Within DFT-PBEsol, orthorhombic Zr2Lu3YP6 (No. 38) is found to have an atomic volume of 20 Å³ per atom.
Within DFT-PBEsol, tetragonal Ru2LaGeAs (No. 107) is found to have a C33 of 185.2 GPa, a C44 of 74.97 GPa, an intraband plasma frequency ω_p (isotropic average) of 3.956 eV, an in-plane Drude plasma frequency of 3.033 eV, an intraband plasma frequency ω_p (E ∥ c) of 5.344 eV and an orientationally averaged ρλ figure of merit of 16.09 10⁻¹⁶ Ω m².
Within HSEsol, rhombohedral ordered Cd0.6Zn0.4Te (No. 160) (+1.5% axial strain in the [11-20] direction) is found to have a theoretical minimum direct band gap of 1.557 eV, an E(ε) − E(0) of 1.075 meV atom⁻¹ and a uniaxial stress σ (positive in tension) of 0.731 GPa. As measured, Cd0.6Zn0.4Te (alloy, F-43m) has a band gap of 1.84 eV (film, 4.5 K, exciton photoluminescence plus binding energy).
orthorhombic HgCd2S2Te (No. 44) was studied in DFT-r2SCAN, where its atomic volume equals 29 Å³ per atom.
Within DFT (LDA), tetragonal Cu5TiSb (No. 123) is found to have an atomic volume of 14 Å³ per atom.
Within DFT-PBEsol, trigonal ZrSrTeO6 (No. 149) is found to have a hole eff. mass (directional harmonic avg.) of 5.527 mₑ, an isotropic shear modulus μ (Hill approximation) of 41.75 GPa, a Young's modulus (Voigt–Reuss–Hill average) of 108.7 GPa, a C11 of 207.8 GPa and a C12 of 108.5 GPa.
Within DFT-PBEsol, monoclinic Zn2SrCl4F2 (No. 12) (remark: doubtful) is found to have a hole eff. mass (directional harmonic avg.) of 2.159 mₑ.
tetragonal AuHf (No. 129) was studied in MS-B86bl, where its mean density of states in a window of roughly ±0.2 eV centred on E_F equals 0.487 states/eV per atom and its average Fermi velocity equals 5.082 10⁵ m/s.
cubic SnPtNb6 (No. 200) was studied in DFT (LDA), where its heat of formation equals -0.3 eV/atom.
triclinic MoNb2O8 (No. 1) was studied in EV93, where its one-third of the trace of the high-frequency dielectric tensor equals 5.124 and its directionally averaged long-wavelength refractive index equals 2.264.
Within DFT-r2SCAN, Hf3CN2 (P-62m) is found to have a ρλ product along [001] of 6.456 10⁻¹⁶ Ω m².
Within DFT-HSE06, trigonal ordered Hf0.5Ti0.5SeTe (No. 156) (-1% equibiaxial strain in (0001)) is found to have a theoretical bandgap of 0.0 eV.
Within MACE-MPA-0 (machine-learned potential), tetragonal Ba2P (No. 141) (remark: without LO-TO splitting) is found to have a highest phonon wavenumber at q = 0 (without LO–TO splitting) of 185 1/cm.
tetragonal Ca2As (No. 139) was studied in DFT-r2SCAN, where its atomic volume equals 27 Å³ per atom.
Within HSE03, rhombohedral FeFrF6 (No. 166) is found to have a m_e* of 2.80 mₑ.
Within PBEsol+DMFT, trigonal Co3Fe2Ge (No. 164) is found to have a largest long-lived d-shell local moment in the paramagnetic state of 2.580 μ_B and a maximum short-time (τ = 0) d-shell moment of 2.781 μ_B.
Within DFT-r2SCAN, monoclinic Ag2BaSiTe2SSe (No. 8) is found to have an atomic volume of 29 Å³ per atom.
tetragonal SnPbIn2Rb2 (No. 99) was studied in HISS, where its lowest q = 0 optical phonon frequency ν_opt (minus sign if imaginary) equals 19.22 1/cm.
Within PET-OMat-S+D3(BJ) (machine-learned potential), tetragonal GaHg2AgSe4 (No. 121) is found to have a bulk modulus B_0 of 52 GPa.
cubic SnRu (No. 198) was studied in PET-OMAD-S (machine-learned potential), where its atomic volume equals 17 Å³ per atom.
Within PBEsol+DMFT, hexagonal GaPdV (No. 189) is found to have a theoretical bandgap of 0.0 eV.
monoclinic Ru2Ta2CN (No. 6) was studied in DFT-HSE06, where its mean density of states in a window of roughly ±0.2 eV centred on E_F equals 0.342 states/eV per atom.
Within DFT (LDA), orthorhombic WTiSi2 (No. 31) (remark: doubtful: the average over energy may be far from the value at the Fermi level itself, and can even change the other way) is found to have a mean density of states in a window of roughly ±0.2 eV centred on E_F of 0.477 states/eV per atom.
Within r2SCAN+D3(BJ), triclinic PdSe2I6 (No. 2) (at 4 GPa) is found to have a theoretical bandgap of 0.5 eV.